Task: estimate the DFT (r2SCAN) result for triclinic Y₄Hf₃O₁₂ (P1̄).
Answer: electronic dielectric permittivity εel (r2SCAN meta-GGA) 4.08

Q: What does DFT (PBE) give for α-Al₂O₃ (R3̄c)?
A: The theoretical electronic band gap is 5.8 eV.
When it is measured, the band gap is 8.7 eV (α, single crystal).

Task: estimate the DFT (r2SCAN) result for monoclinic Ta₃Ni₄Be₃Si₂ (C2/m).
Answer: cell volume per atom 12 Å³/atom

Q: What does hybrid DFT (HSE06) give for monoclinic Cu₂ZnB₂S₅ (C2)?
A: The formation energy from the elements is -0.5 eV per atom.

Task: estimate the DFT (r2SCAN) result for hexagonal CsTaTe₃ (P6₃/mmc).
Answer: mass per unit volume 6.19 g cm⁻³, crystal binding energy relative to isolated atoms 3.84 eV per atom and DOS at the Fermi level 0.35 per eV per atom

Q: What does DFT (r2SCAN) give for orthorhombic TiV₂Mo₃B₄ (Amm2)?
A: The magnetic moment is 0.0 μB/atom.

Q: What does r2SCANh give for tetragonal LiTlO₂ (I4₁/amd)?
A: The magnetic moment is 0.0 μB/atom.

Task: estimate the hybrid DFT (HSE06) result for tetragonal BeTa₂O₆ (P4₂/mnm).
Answer: theoretical minimum direct band gap 4.13 eV

Q: What does DFT (r2SCAN) give for monoclinic CuAlS₂ (P2₁/c)?
A: The cell volume per atom is 17 Å³/atom.
Experimentally, CuAlS2 (I-42d) has a volume of 18.38 Å³/atom (diffraction).

Task: estimate the r2SCAN+rVV10 result for triclinic Zn₅(ClO₄)(NO₃)₉ (P1).
Answer: G 9 GPa and Young's modulus 21 GPa

Q: What does r2SCAN+rVV10 give for monoclinic CsCrCl₃ (C2/c)?
A: The formation energy from the elements is -1.9 eV per atom.

Q: What does hybrid DFT (HSE06) give for h-MgO?
A: The theoretical minimum direct band gap is 5.08 eV.
In experiments on MgO (cubic, Fm-3m), the band gap is 7.5 eV.